Task: estimate the HISS result for AsCuSe2 [Pna21, #33].
Answer: calculated band gap 0.8 eV

Task: estimate the mBEEF result for MgScS2 [R-3m].
Answer: calculated band gap 0.0 eV

Q: What does rVV10 give for Ba6GaSb2 [P-62m, #189]?
A: The calculated band gap is 0.0 eV.

Q: What does HSE06 hybrid DFT give for AlS2Sn [I4/mcm, #140]?
A: The calculated band gap is 0.0 eV.

Q: What does HISS give for Au3In2Pt [C2/m, #12]?
A: The calculated band gap is 0.0 eV.

In the lab, bulk Mg2Si (phase not stated) shows a band gap of 0.78 eV (single crystal, from temperature dependence of resistivity, resistivity versus temperature).
Task: estimate the HSE06 hybrid DFT result for the (100) surface of Mg2Si [P4/nmm] (8.3 Å film).
Answer: calculated band gap 0.0 eV

Q: What does HSE06+D3(BJ) give for Se4TeV [P-1, #2]?
A: The calculated band gap is 0.0 eV.

Task: estimate the DFT (PBEsol) result for SrCaSnO4 [Cmcm].
Answer: calculated band gap 2.8 eV

Q: What does TASK give for the (010) face of MgSb2Sr2 [Cmc21, #36] (8.8 Å thick film)?
A: The calculated band gap is 1.9 eV.

Q: What does HSE06 hybrid DFT give for CsSe3Sn [P-1, #2]?
A: The calculated band gap is 2.2 eV.

Task: estimate the r2SCAN meta-GGA result for the (100) face of Au3KSn3 [Pmmn, #59] (11.6 Å thick film).
Answer: calculated band gap 0.0 eV

Q: What does HSE06 hybrid DFT give for CuHfTi [I4mm, #107]?
A: The calculated band gap is 0.0 eV.

Q: What does HSEsol give for the (110) face of GaSbSn2 [I-42d, #122] (11.2 Å thick film)?
A: The calculated band gap is 0.0 eV.

Q: What does HSE06 hybrid DFT give for the (100) face of Ag3Au2Pd2 [C2/m, #12] (8.8 Å thick film)?
A: The calculated band gap is 0.0 eV.

Task: estimate the HISS result for the (010) face of GeRhTe [Pbca, #61] (9.6 Å thick film).
Answer: calculated band gap 0.0 eV

Task: estimate the r2SCAN meta-GGA result for a (100) slab of Pd2Si2Sr (t ≈ 8 Å, outermost Pd atoms replaced with Cu).
Answer: calculated band gap 0.0 eV

Task: estimate the HSE06@PBE result for SSeZn2 [Pmc21, #26].
Answer: calculated band gap 2.8 eV

Q: What does HSEsol give for HfRuSi [Pnma, #62]?
A: The calculated band gap is 0.0 eV.

Q: What does HSE06+D3 give for I2Sr [R-3m, #166]?
A: The calculated band gap is 4.8 eV.

Task: estimate the HSE06 hybrid DFT result for the (010) face of Ga4Se3Te3 [Cm, #8] (6.1 Å thick film).
Answer: calculated band gap 2.2 eV

Q: What does N12-SX give for Cs2SnTe4Zn2 [C2/m, #12]?
A: The calculated band gap is 1.0 eV.

Task: estimate the r2SCAN meta-GGA result for the (100) face of Cd2SeTe2Zn [I-4m2, #119] (8.8 Å thick film).
Answer: calculated band gap 1.8 eV

Task: estimate the HSE06@PBE result for Cd2S3SeZn2 [P3m1, #156].
Answer: calculated band gap 2.2 eV

Experimentally, bulk Hf2SSe3 (alloy, P-3m1) has a band gap of 1.35 eV (300 K, optical absorption edge).
Q: What does r2SCAN meta-GGA give for an atomically thin sheet of Hf2SSe3 [P2/m, #10] (1-layer-thick film)?
A: The calculated band gap is 1.0 eV.